{"compound": "hexagonal Y₃Al", "space_group": "P6₃/mmc", "method": "r²SCAN", "DOS at EF [per eV per atom]": 0.92}
{"compound": "orthorhombic Rh₂SnAs", "space_group": "Pmn2₁", "method": "r²SCAN", "R at λ = 450 nm [%]": 48, "R at λ = 550 nm [%]": 49, "R at λ = 633 nm [%]": 52, "R at λ = 650 nm [%]": 52}
{"compound": "monoclinic CsCeSnS₄", "space_group": "P2₁/m", "method": "r2SCAN+rVV10", "minimum tin–sulfur bond distance d_min [Å]": 2.36, "minimum cerium–sulfur bond distance d_min [Å]": 2.88, "minimum cesium–sulfur bond distance d_min [Å]": 3.37}
{"compound": "β-CaAlF₅", "method": "r²SCAN", "ratio of bulk modulus to shear modulus": 1.91, "longitudinal elastic wave velocity (vl) [km/s]": 6.28, "transverse sound velocity [km/s]": 3.49, "average elastic wave velocity vm [km/s]": 3.88, "θ_Debye [K]": 494, "minimal lattice thermal conductivity (k_min) [W/(m K)]": 1.3}
{"compound": "monoclinic Na₂MnGeO₄", "space_group": "Pc", "method": "r2SCAN+U shifted to the HSE06 gap", "refractive index at 589 nm at 26° to the c axis": 1.69, "n(589 nm) at 11° from the a axis": 1.70, "refractive index n along [010] at λ = 589 nm": 1.71}
{"compound": "tetragonal MnCu₁₂Zn₃", "space_group": "P4/mmm", "method": "r²SCAN", "net spin moment [Bohr magnetons per atom]": 0.0}
{"compound": "orthorhombic Ce₂Ni₇P₄", "space_group": "Pmn2₁", "method": "r²SCAN", "resistivity–mean free path product along the worst axis [×10⁻¹⁶ Ω m²]": 50.5}
{"compound": "monoclinic K₃Cu₈S₆", "space_group": "C2/m", "method": "r²SCAN", "V/N [Å³ per atom]": 18, "measured": "volume = 18.72 Å³/atom (diffraction)"}
{"compound": "orthorhombic Pd₂CuSn", "space_group": "Pmma", "method": "r²SCAN", "resistivity–mean free path product along the worst axis [×10⁻¹⁶ Ω m²]": 11.3}
{"compound": "tetragonal CsCaICl₂", "space_group": "P4/mmm", "method": "r2SCAN+rVV10", "electron band mass [mₑ]": 0.72}
{"compound": "trigonal BaFeRuO₆", "space_group": "P312", "method": "r2SCAN+U", "ΔEf [eV/atom]": -1.7}
{"compound": "hexagonal NbMnSi", "space_group": "P6̄2m", "method": "r²SCAN", "CIE 1976 lightness": 77, "color coordinate a*": 0.00, "b* value": 3, "CIELAB chroma C*": 3}
{"compound": "orthorhombic Pb₂(CO₃)F₂", "space_group": "Pbcn", "method": "r²SCAN", "V/N [Å³ per atom]": 14}
{"compound": "orthorhombic Ca₂CuAg₃", "space_group": "Fmmm", "method": "r²SCAN", "CIE 1976 lightness": 87, "color coordinate a*": -4, "b* value": 7, "CIELAB chroma C*": 8}
{"compound": "monoclinic LiAlTeSe", "space_group": "Cc", "method": "r2SCAN+rVV10", "avg. Bader vol. (Li) [Å^3]": 4.0, "avg. Bader vol. (Al) [Å^3]": 7.2, "avg. Bader vol. (Te) [Å^3]": 50.8, "avg. Bader vol. (Se) [Å^3]": 42.6}
{"compound": "orthorhombic Sc₆Mn₂Sn", "space_group": "Immm", "method": "r²SCAN", "C11 [GPa]": 109, "C12 [GPa]": 36.6, "C13 [GPa]": 48.8, "C22 [GPa]": 99.2, "C23 [GPa]": 41.6, "C33 [GPa]": 99.1}
{"compound": "LaRh2Bi", "space_group": "R-3m", "method": "r²SCAN", "DOS at EF [per eV per atom]": 0.70}
{"compound": "orthorhombic Ca₉B₂C₄Cl₈", "space_group": "Cmcm", "method": "r2SCAN+SOC", "r²SCAN bandgap including SOC [eV]": 1.62}
{"compound": "monoclinic Cs₅KF₆", "space_group": "C2/m", "method": "r²SCAN", "V/N [Å³ per atom]": 26}
{"compound": "rhombohedral TlTmSe₂", "space_group": "R3̄m", "method": "r2SCAN+rVV10", "E(VB) − E(VB−1) [eV]": 0.99}
{"compound": "orthorhombic Mg₃In", "space_group": "Pmmm", "method": "r²SCAN", "CIE 1976 lightness": 94, "color coordinate a*": 0.00, "b* value": -1, "CIELAB chroma C*": 1}
{"compound": "MgZn2-type YRe₂", "method": "r²SCAN", "σ_abs/V for a small spherical nanoparticle in water at λ = 400–700 nm [μm²/μm³]": 13, "σ_abs/V for a small spherical nanoparticle in water at λ = 700–1350 nm [μm²/μm³]": 3.3}
{"compound": "monoclinic KSr₂MnBr₈", "space_group": "P2/m", "method": "r2SCAN+U+rVV10", "E_above_hull [meV per atom]": 120, "density ρ [g/cm³]": 3.65}
{"compound": "monoclinic K₂CdP₂O₆", "space_group": "C2/m", "method": "r²SCAN", "E_above_hull [meV per atom]": 31, "crystal binding energy relative to isolated atoms [eV/atom]": 4.63, "density ρ [g/cm³]": 3.67}
{"compound": "monoclinic Ti₂Se₃", "space_group": "P2₁/m", "method": "r²SCAN", "C46 [GPa]": 10.2}
{"compound": "tetragonal Cd₂SnSiAs₄", "space_group": "I4̄2m", "method": "r2SCAN+rVV10", "CIE 1976 lightness": 65, "color coordinate a*": -1, "b* value": -4, "CIELAB chroma C*": 4}
{"compound": "SrSnV2O8", "space_group": "P-3m1", "method": "HSE", "calculated VBM–CBM gap [eV]": 4.8}
{"compound": "monoclinic RbCuMnCl₅", "space_group": "C2/c", "method": "r2SCAN+U+rVV10", "ΔEf [eV/atom]": -1.4}
{"compound": "LaNi2SnSb", "space_group": "P4/nmm", "method": "r²SCAN", "EFG tensor eigenvalue Vzz for Sb [×10²¹ V/m²]": -18.8, "Sb quadrupolar asymmetry parameter ηQ": 0.00, "magnitude of the Sb quadrupole coupling constant [MHz]": 247, "highest Sb NQR frequency [MHz]": 74.2}
{"compound": "tetragonal Sr₂Ir₄Ga₃Sn", "space_group": "P4̄m2", "method": "r²SCAN", "Sn 5s orbital occupancy per atom": 1.4, "occupied Sn 5s band center relative to the Fermi level [eV]": -8.09, "Sn 5p orbital occupancy per atom": 2.6, "occupied Sn 5p band center relative to the Fermi level [eV]": -3.91}
{"compound": "monoclinic K₃Bi₂TiTe₆", "space_group": "C2/m", "method": "r2SCAN+rVV10", "minimum titanium–tellurium bond distance d_min [Å]": 2.88, "minimum bismuth–tellurium bond distance d_min [Å]": 3.12, "minimum potassium–tellurium bond distance d_min [Å]": 3.44}
{"compound": "tetragonal Hf₂VFe₅B₂", "space_group": "P4/mbm", "method": "r²SCAN", "m(V) [Bohr magnetons]": -0.14}